Calculated properties

compound; theory; remark; result; experiment
RTA (RbTiO(AsO₄)); LDA; of the electrons alone, at long wavelengths; "n 1.98; double refraction 0.132"; refractive index = 1.8363 (single crystal, at 632.8 nm, middle principal value, 293 K), size of the birefringence = 0.0782 (at 1064 nm)
cubic Nb₃Sn; HSE06; -; lattice constant a 5.282 Å; a = 5.29 Å (X-ray diffraction)